Simulation summary

evGW@r²SCAN predicts that Na2ScGaS4 in I-4 has a calculated band gap of 5.8 eV.

PET-OMat-S (machine-learned potential) predicts that Bi₂O₂Se in #139 (uniaxial [100] strain of -1%) has a volume of 19 Å³ per atom. As measured, unstrained Bi2O2Se (I4/mmm) has a volume of 18.49 Å³/atom (diffraction).